When tetragonal Pd5Tl2Se6 (P42/mnm) (temperature: 300) is calculated with Boltzmann equation in PET-MAD, on a structure that the potential relaxed and DFT didn't (remark: without scattering by electrons; metallic, and in good metals electrons carry most of the heat; the lattice part leaves out scattering by electrons, so may be too high), the phononic thermal conductivity κ_ph parallel to the crystallographic b axis at 300 K from the BTE with a machine learning potential (MLP) is 1.06 W/m-K and the lattice thermal conductivity along the c axis at 300 K (BTE, MLIP) is 1.05 W/m-K.

When orthorhombic GaBeAsTe (Pmn21) (start: r²SCAN) is calculated with G₀W₀@r2SCAN, the minimum direct band gap E_g (G0W0 on r2SCAN) is 2.60 eV and the energy difference between the lowest direct and fundamental quasiparticle gaps (G₀W₀, r²SCAN starting point) is 0.11 eV.

We ran r2SCAN+rVV10 on triclinic K10SnP4O16 (P1) and found that its cell volume per atom is 17 Å3/atom.

When tetragonal Ru2MgO6 (P42/mnm) is calculated with HSE06 hybrid DFT, the mean free path above which phonons carry half of the heat at 300 K (Boltzmann transport, HSE06) is 87.6 nm and the fractional four-phonon scattering rate Γ_4/Γ_tot of heat-carrying phonons at 300 K from the HSE06 Boltzmann transport equation (BTE) is 3.0 %.

When α-PbO2-type GeO2 (Pbcn) (temperature: 300, bands: hse06, carriers: electrons, doping: 19) is calculated with derived from HSE06 and from r2SCAN's bands fitted to HSE06's (with spin-orbit coupling), the calculated band-gap energy (incl. SOC) is 3.98 eV. Measurements on GeO2 (rutile, P42/mnm) find a band gap of 4.6 eV (single crystal, spectroscopic ellipsometry).

We ran r2SCAN meta-GGA on cubic Rh7Y4As6 (Im-3m) and found that its total magnetic moment per atom is 0.0 μB/atom.

We ran r2SCAN meta-GGA on cubic InNi4Dy (F-43m) and found that its formation energy from the elements is -0.4 eV atom⁻¹.

When Zr2BeBN (R3m) is calculated with DFT (PBEsol), the ρ(300 K) for 8 nm × 8 nm wire is 40.2 uOhm cm.

When trigonal LaGeAsO6 (P312) is calculated with HSE06 hybrid DFT, the calculated band gap is 5.8 eV.

When orthorhombic AlBaON (Pbca) is calculated with r2SCAN+rVV10, the mass density is 5.31 g cm⁻³, the decomposition energy ΔE_d (compound minus competing phases) is 110 meV/atom and the E_coh is 5.55 eV atom⁻¹.

We ran Boltzmann equation in r2SCAN on orthorhombic Fe3Sr2O3Se2 (Pbam) and found that its relative coherence contribution to the lattice thermal conductivity at 300 K (BTE, r2SCAN) is 14.81 % and its mean phonon Γ/ω (r2SCAN, 300 K) is 3.0 %.

When cubic IrPS (P213) is calculated with HSE06 hybrid DFT, the calculated band gap is 2.7 eV.

We ran DD-RSH-CAM with spin-orbit coupling on Cs2ZnTiO4 (I-4) and found that its calculated DD-RSH-CAM minimum direct gap minus fundamental gap is 0.00 eV.

When ErHg2 (P6/mmm) is calculated with r2SCAN meta-GGA, the modulus of elasticity in shear is 33 GPa and the Young's modulus is 86 GPa.

We ran r2SCAN+rVV10 on tetragonal SnCdCs2(001) surface (P42/m) and found that its E_surf is 0.2 J/m2.

When hexagonal InPtNa3 (P-6m2) is calculated with r2SCAN, from the optical spectrum, the Drude plasma frequency is 5.26 eV.

When orthorhombic LiSi2As3 (Cmc21) is calculated with DFT-LDA, the mass density is 3.82 g cm⁻³.

We ran r2SCAN+rVV10 on orthorhombic In2Zn4As3I5 (Amm2) and found that its cell volume per atom is 31 Å3/atom.

When chalcopyrite MgSiP2(110) surface is calculated with r2SCAN meta-GGA, the E_surf is 0.9 J/m2.

When rhombohedral Nb3TiLaSr3O12(10-11) surface (R-3m) is calculated with r2SCAN meta-GGA, the E_surf is 1.4 J/m2.

When BePO2N (Cc) is calculated with HSE06 hybrid DFT, the calculated band gap is 7.0 eV.

We ran HSE06 hybrid DFT on CsLa2ZnTe4I (I4/mcm) and found that its calculated band gap is 1.5 eV.

When rhombohedral InLuN2 (R-3m) is calculated with r2SCAN+rVV10, the formation energy from the elements is -1.1 eV atom⁻¹.

When monoclinic Au3Pd2 (C2/c) is calculated with r2SCAN meta-GGA, the total magnetic moment per atom is 0.0 μB/atom.